DFT results

Task: estimate the r2SCAN result for the Si₂CGe(112̄0) surface (R3m, rhombohedral) (6.7 Å thin film) (remark: doubtful: it includes the strain energy of another functional's geometry).
Answer: surface energy 0.7 J/m2

Task: estimate the PBEsol result for a neutral Hf vacancy (site 1 of 2) in Hf4ZrC5 (R-3m) (30-atom cell).
Answer: mean outward shift of the defect site's first shell of neighbours 0.110 Å and largest shift of a host atom 0.112 Å

Q: What does HSE06@PBE give for a two-dimensional (2D) nanosheet of 3R-MoS₂ (R3m, rhombohedral) (N = 4 layers) (remark: doubtful: the step to a band edge, which was taken from another method's bands, may not hold here)?
A: The ionization energy is 5.2 eV.
In experiments on MoS2 (2H monolayer, P63/mmc), the ionisation energy is 6.02 eV (monolayer, UPS).

Q: What does PBEsol give for Ag (Fm-3m) (remark: doubtful)?
A: The density of states within about 0.4 eV of the Fermi level is 0.299 states/eV per atom.

Task: estimate the PBEsol result for a neutral Al vacancy in MoAlB MAB phase (Cmcm) (30-atom cell, from the pure elements).
Answer: formation energy 1.5 eV

Q: What does PBEsol give for the WSiO₄(110) surface (I4₁md, tetragonal) (4.3 Å thin film)?
A: The mean distance to the nearest neighbour is 1.727 Å, the distance between the film's outermost nuclei is 4.322 Å and the shortest distance between two atoms is 1.645 Å.

Task: estimate the PBEsol result for the rocksalt CaSe(001) surface (8.8 Å thin film).
Answer: electron affinity 2.7 eV
Measurements on CaSe (Fm-3m) find an electron affinity of 2.32 eV (temperature dependence of conductivity and thermionic emission).

Task: estimate the rVV10 result for a two-dimensional (2D) nanosheet of SnCuO₂ (P4mm, tetragonal) (1L).
Answer: cleavage energy 0.4 J/m2